Computed values

compound	space group	system	theory	remark	result	experimental value
GaMgNO	Pca2₁, #29	(100)-oriented surface, 5.6 Å thin film	DFT (r2SCAN)	-	surface energy σ 1.59 J/m²	-
CaPd4In2	I4/mcm	-	DFT (r2SCAN)	-	formation enthalpy -0.66 eV atom⁻¹	-
Mo₃Nb₄W₂	P3̄m1, #164	-	DFT (r2SCAN)	doubtful: the average over energy may be far from the value at the Fermi level itself, and can even change the other way	density of states within about 0.4 eV of the Fermi energy 0.558 states/eV per atom	-
As₄PdPt	P2₁/c, #14	(001)-oriented surface, 9.0 Å thin film	DFT (r2SCAN)	-	WF 5.13 eV	-
Cd₅S₆Zn	Pm, #6	point defect V_S⁰ (site 4 of 6), 24-atom supercell, referenced to the pure elements	hybrid DFT (HSE06)	doubtful: it includes the strain energy of another functional's geometry	formation enthalpy 3.10 eV	-
AsF₂OSbSr₂Ti₂	I4mm, #107	-	hybrid DFT (HSE06)	doubtful: it includes the strain energy of another functional's geometry	formation enthalpy -2.44 eV atom⁻¹	-
AgCd₂Ge₂Li₃Se₆Te₂	P1, #1	-	mBEEF	-	computed band gap E_g 1.08 eV	-
Al₃GaInSb₅	Imm2, #44	(010)-oriented surface, 8.8 Å thin film	HSEsol	-	electron affinity (EA) 3.90 eV	-
Ca₄S₅Sr	C2/m, #12	(100)-oriented surface, 11.6 Å thin film	DFT (PBEsol)	-	electron affinity (EA) 3.00 eV	-
Ga4P3As	P2221	neutral P-on-As antisite, 32-atom cell	rMGGAC	-	computed widest band gap in the vicinity of the Fermi level 2.133 eV; computed highest occupied to lowest unoccupied eigenvalue gap 2.133 eV	GaP0.75As0.25 (alloy, F-43m): band gap = 2.12 eV (300 K, indirect, single-crystal epitaxial film, optical measurement)
CScSnZr	P6̄m2, #187	(112̄0)-oriented surface, 5.0 Å thin film	DFT (PBEsol)	-	WF 3.34 eV	-
Ba4In2O	I41/amd	(001) surface, 15.2 Å film	HISS	-	density of states within about 0.2 eV of the Fermi energy 0.895 states/eV per atom	-
V7Rh	I4/mmm	Mo substituting for V (next to 1 Rh and 13 V), 1 in 28	PET-OMat-S (machine-learned potential)	-	substitutional energy -0.08 eV	-
L10 IrV	P4/mmm, #123	point defect Ta_V, on 1 of 16 sublattice sites	DFT (PBEsol)	-	substitutional energy -0.18 eV	-
Hf4Zr3C7	R-3m	neutral Zr-on-Hf antisite (site 1 of 2), 42-atom cell	MS-B86bl	-	density of states within about 0.4 eV of the Fermi energy 0.145 states/eV per atom	-
3R-silver indium oxide	-	-	hybrid DFT (HSE06)	-	volume per atom 14.8 Å³ per atom	volume = 14.63 Å³/atom (diffraction)
Al₃Co₄Ta	I4/mmm, #139	(100)-oriented surface, 6.1 Å thin film	PBEsol+DMFT	-	computed band gap E_g 0.00 eV	-
GaYZr₂	Cmcm, #63	(001)-oriented surface, 8.3 Å thin film	hybrid DFT (HSE06)	-	density of states within about 0.2 eV of the Fermi energy 0.743 states/eV per atom	-
PtSn₄	P4/nbm, #125	(001)-oriented surface, 11.2 Å thin film	DFT (r2SCAN)	-	WF 4.41 eV	PtSn4 (orthorhombic PtSn4, Ccce): work function = 4.7 eV (film, (010) face, photoemission secondary electron cut-off)
Ag₄Ca₃Sr	Pmm2, #25	point defect Zn_Ag (next to 2 Ag, 6 Ca and 1 Sr), on 1 of 16 sublattice sites	AM05	-	density of states within about 0.4 eV of the Fermi energy 0.560 states/eV per atom	-
CoCu3Al	I4mm	(110) surface, 7.5 Å film	hybrid DFT (HSE06)	-	WF 4.45 eV	-
PdPtTe₄	-	(110)-oriented film, approximately 12 Å thick, indexed in the unit cell of the ordered structure	hybrid DFT (HSE06)	doubtful: this k-mesh is coarse for a metal	WF 4.87 eV	-
CaYAgAl	F-43m	neutral Al-on-Ag antisite, 32-atom cell, from the pure elements	DFT (PBEsol)	-	formation enthalpy -0.15 eV	-
chromium antimony trisulfide	Pnma, #62	point defect Br_S (next to 2 Cr and 1 Sb), on 1 of 24 sublattice sites	GAM	doubtful: it includes the strain energy of another functional's geometry	substitutional energy -0.09 eV	-